Formula; Symmetry; System; Method; Remark; Result; expt.
Ti3TaZn2; P-3m1; -; DFT-PBEsol; -; lowest optical phonon at the zone centre (negative if imaginary) 63.01 cm⁻¹; -
ZnAs₂; Pna2₁, No. 33; -; HSEsol+SOC; -; volume 23 Å³ per atom; ZnAs2 (P21/c): volume 23.29 Å³/atom (diffraction)
Cu₂LiSi; Fm3̄m, No. 225; pressure: 15 GPa; DFT-PBEsol; without LO-TO splitting; highest zone-center phonon 512 cm⁻¹; -
SnSi₅C₆; C222, No. 21; -; r2SCAN+rVV10; -; computed band gap 1.7 eV; -